When BiCrO3 (Pnma) is calculated with r²SCAN+U, the volume is 11.7 Å³/atom. Experiment gives BiCrO3 (C2/c) a volume of 11.77 Å³/atom (50 K, diffraction).
When YMn2Pd9 (P4/mmm) is calculated with r²SCAN, the shear modulus is 53 GPa and the Young's modulus is 143 GPa.